Calculated properties

With PBE, we obtain for rocksalt CdS a calculated bandgap of 0.24 eV. In experiments on CdS (P63mc), the band gap is 2.58 eV (at 1.3 K).
Calculations on HfS5W (I4mm, tetragonal) with PET-MAD-S 1.6 (machine-learned potential) yield an average volume per atom of 34.1 Å^3/atom.
Calculations on CHfNTa (R3m, rhombohedral) with TPSS yield a density of states N(E) averaged over approximately EF ± 0.2 eV of 0.286 states/eV per atom and a mean Fermi velocity ⟨vF⟩ of 7.894 10⁵ m/s.
Calculations on a 2D form of I6PbSn (in-plane strain: +2.4%, biaxial) with SevenNet-0 (machine-learned potential) yield an E(ε) − E(0) of 2.759 meV atom⁻¹ and an average in-plane stress σ2D (+ tensile, − compressive) of 0.246 N/m.
Calculations on AlAs6In5 (Cm, monoclinic) (uniaxial strain ε = -1% along [010]) with PBEsol yield an average volume per atom of 27.0 Å^3/atom.
With PBEsol, we obtain for CsPbBr2I (P4/mmm) an average volume per atom of 43.5 Å^3/atom.
With B3LYP, we obtain for CCu2N2 (I4/mmm, tetragonal) (-0.75% (100) biaxial strain) a calculated smallest direct gap of 3.325 eV.
Calculations on Nb4NiSi (P4/mcc, tetragonal) with PBEsol yield a density of states N(E) averaged over approximately EF ± 0.4 eV of 0.857 states/eV per atom.